trigonal TiPdTe$_{4}$ (#164), on the lattice of PtPdTe4
functional: r2SCAN
total magnetic moment per atom: 0.07 μ_B/atom

monoclinic Cd$_{2}$MnI$_{5}$Cl (#8), +3% uniaxial strain along [100], other dimensions held
functional: LDA
total magnetic moment per atom: 0.56 μ_B/atom

tetragonal Li$_{2}$MnSnSe$_{4}$ (#82), +3% biaxial strain in the (001) plane
functional: TASK
total magnetic moment per atom: 0.00 μ_B/atom

tetragonal RuWO$_{5}$ (#107)
functional: HSE06
total magnetic moment per atom: 0.29 μ_B/atom

CuMnAs (P4/nmm), -3% biaxial strain in the (001) plane, other dimensions held
functional: HSE06
remark: not the ground state; doubtful: it relaxed to a cell whose proportions differ from the given one's by over 8%
total magnetic moment per atom: 1.60 μ_B/atom

triclinic RhO$_{2}$F$_{6}$ (#2)
functional: rVV10
total magnetic moment per atom: 0.11 μ_B/atom

tetragonal Co$_{2}$CrSe$_{4}$ (#111), on the lattice of Co2CrS4
functional: rVV10+SOC
total magnetic moment per atom: 0.25 μ_B/atom

Cu2CrInO4 (C2/m)
functional: AM05+U
remark: not the ground state
total magnetic moment per atom: 0.00 μ_B/atom

cubic Mn$_{6}$InGaC$_{2}$ (#225), +2% uniaxial strain along [001]
functional: HSE06
total magnetic moment per atom: 2.39 μ_B/atom

monoclinic Y$_{2}$MoWO$_{8}$ (#5)
functional: PBEsol
total magnetic moment per atom: 0.15 μ_B/atom

trigonal Fe$_{7}$Al$_{2}$ (#164), at 9 GPa
functional: PBEsol+SOC
total magnetic moment per atom: 1.59 μ_B/atom

monoclinic Zr$_{2}$Co$_{2}$FeNi (#12), on the lattice of Zr2Co2NiPd
functional: HSE06
total magnetic moment per atom: 0.87 μ_B/atom

tetragonal Fe$_{4}$Ir (#87), +3% uniaxial strain along [110]
functional: r2SCAN
total magnetic moment per atom: 2.42 μ_B/atom

full-Heusler Co$_{2}$MnGa, -1% biaxial strain in the (111) plane
functional: TPSS
total magnetic moment per atom: 1.02 μ_B/atom
expt.: unstrained Co2MnGa (L21 full Heusler (Cu2MnAl type), Fm-3m): saturation moment per atom = 1.012 μB (magnetometry)

monoclinic Ir$_{2}$Cu$_{2}$Ni (#12)
functional: AM05
total magnetic moment per atom: 0.02 μ_B/atom

MnPtF6 (R-3), +2% uniaxial strain along [11-20]
functional: AM05
total magnetic moment per atom: 0.00 μ_B/atom